compound	space group	system	observed	method	result
orthorhombic BeZn4SeTe4	Imm2	-	-	r2SCAN meta-GGA	unit cell dimension a 4.196 Å; lattice parameter b 4.196 Å; cell length c 29.70 Å; ρ 5.460 g cm⁻³; average nearest-neighbor distance ⟨d_NN⟩ 2.545 Å; smallest first-neighbour distance of zinc 2.495 Å
tetragonal Mg2Y6Ga3Si	I4mm	-0.8% biaxial strain parallel to (001)	-	r2SCAN meta-GGA	unit cell dimension a 5.097 Å; cell length c 22.00 Å; ρ 4.761 g cm⁻³; average nearest-neighbor distance ⟨d_NN⟩ 3.089 Å; smallest first-neighbour distance of yttrium 3.037 Å; longest center-to-vertex distance in the Y coordination polyhedron 3.604 Å
orthorhombic CdHg4Se3Te2	Imm2	-	-	r2SCAN meta-GGA	unit cell dimension a 4.502 Å; lattice parameter b 4.503 Å; cell length c 31.36 Å; ρ 7.350 g cm⁻³; average nearest-neighbor distance ⟨d_NN⟩ 2.718 Å; smallest first-neighbour distance of cadmium 2.679 Å
trigonal Sc2InN3	P-3m1	uniaxially strained by +0.5% along [0001]	-	r2SCAN meta-GGA	unit cell dimension a 3.237 Å; cell length c 7.878 Å; ρ 5.733 g cm⁻³; average nearest-neighbor distance ⟨d_NN⟩ 2.268 Å; smallest first-neighbour distance of indium 2.321 Å; longest center-to-vertex distance in the In coordination polyhedron 2.321 Å
tetragonal SrS3	P-42_1m	-	-	HSE06 hybrid DFT	unit cell dimension a 6.737 Å; cell length c 3.967 Å; ρ 3.390 g cm⁻³; average nearest-neighbor distance ⟨d_NN⟩ 2.320 Å
Sr2AlNbO6	Fm-3m	+4.5% uniaxial strain along [111]	unstrained Sr2AlNbO6 (Fm-3m): a = 7.786 Å (experimental cell edge)	r2SCAN meta-GGA	unit cell dimension a 7.859 Å; ρ 5.362 g cm⁻³; average nearest-neighbor distance ⟨d_NN⟩ 2.099 Å; smallest first-neighbour distance of strontium 2.728 Å; longest center-to-vertex distance in the Sr coordination polyhedron 2.857 Å; average transverse strain -0.917 %
orthorhombic Al3NP2	Imm2	-	-	HSE06 hybrid DFT	unit cell dimension a 3.586 Å; lattice parameter b 10.90 Å; cell length c 5.039 Å; ρ 2.645 g cm⁻³; average nearest-neighbor distance ⟨d_NN⟩ 2.063 Å; smallest first-neighbour distance of nitrogen 1.902 Å
LiNbO3-type LiTaO3	-	-	a = 5.154, c = 13.784 Å (298 K, melt Ta/Li ratio 1.000), density = 7450 kg/m³ (single crystal, trigonal 3m)	r2SCAN meta-GGA	unit cell dimension a 5.137 Å; cell length c 13.80 Å; ρ 7.452 g cm⁻³; average nearest-neighbor distance ⟨d_NN⟩ 1.936 Å; smallest first-neighbour distance of lithium 2.037 Å; longest center-to-vertex distance in the Li coordination polyhedron 2.276 Å
rhombohedral SiP	R3m	uniaxially strained by +2% along [1-100]	unstrained SiP (Cmc21): density = 2.4 g/cm³ (powder)	rev-vdW-DF2	unit cell dimension a 3.579 Å; cell length c 22.62 Å; ρ 2.372 g cm⁻³; average nearest-neighbor distance ⟨d_NN⟩ 2.284 Å; smallest first-neighbour distance of silicon 2.284 Å; longest center-to-vertex distance in the Si coordination polyhedron 2.371 Å
α-SrSiO3	C2/c	-1.6% biaxial strain in the (100) plane	SrSiO3 (C2/c): a = 12.305, b = 7.129, c = 10.861 Å (single crystal, single-crystal diffraction, on the paper's own axes); unstrained SrSiO3 (monoclinic, C2/c): density = 3.65 g/cm³	HSE06 hybrid DFT	unit cell dimension a 12.50 Å; lattice parameter b 7.053 Å; cell length c 10.72 Å; ρ 3.703 g cm⁻³; average nearest-neighbor distance ⟨d_NN⟩ 1.771 Å; smallest first-neighbour distance of oxygen 1.584 Å
monoclinic In2Si2O7	C2/m	uniaxially strained by -2.4% along [010]	In2Si2O7 (C2/m): a = 6.626, b = 8.604, c = 4.707 Å (single crystal, 300 K, single-crystal X-ray diffraction, on the paper's own axes); unstrained In2Si2O7 (C2/m): density = 5112 kg/m³	r2SCAN meta-GGA	unit cell dimension a 6.676 Å; lattice parameter b 8.427 Å; cell length c 4.754 Å; ρ 5.056 g cm⁻³; average nearest-neighbor distance ⟨d_NN⟩ 1.713 Å; smallest first-neighbour distance of indium 2.112 Å
tetragonal Ga2AlN3	I-4m2	7.5 GPa	-	r2SCAN meta-GGA	unit cell dimension a 3.121 Å; cell length c 13.19 Å; ρ 5.388 g cm⁻³; average nearest-neighbor distance ⟨d_NN⟩ 1.899 Å; smallest first-neighbour distance of aluminum 1.872 Å; longest center-to-vertex distance in the Al coordination polyhedron 1.872 Å
D022-Mn3Ga	I4/mmm	-	a = 3.909, c = 7.098 Å (300 K, powder XRD), density = 7184 kg/m³ (tetragonal, 300 K, from X-ray cell)	r2SCAN meta-GGA	unit cell dimension a 3.817 Å; cell length c 7.312 Å; ρ 7.313 g cm⁻³; average nearest-neighbor distance ⟨d_NN⟩ 2.643 Å
MgY2ScN	P4/mmm	-	-	r2SCAN meta-GGA	unit cell dimension a 4.954 Å; cell length c 4.399 Å; ρ 4.016 g cm⁻³; average nearest-neighbor distance ⟨d_NN⟩ 2.533 Å
orthorhombic InAl2B2N5	Imm2	uniaxially strained by +1.5% along [001]	-	HSE06 hybrid DFT	unit cell dimension a 2.893 Å; lattice parameter b 14.31 Å; cell length c 4.432 Å; ρ 4.714 g cm⁻³; average nearest-neighbor distance ⟨d_NN⟩ 1.716 Å; smallest first-neighbour distance of nitrogen 1.567 Å
Na2TlNbO4	I-42m	-	-	r2SCAN meta-GGA	unit cell dimension a 5.885 Å; cell length c 7.626 Å; ρ 5.122 g cm⁻³; average nearest-neighbor distance ⟨d_NN⟩ 2.094 Å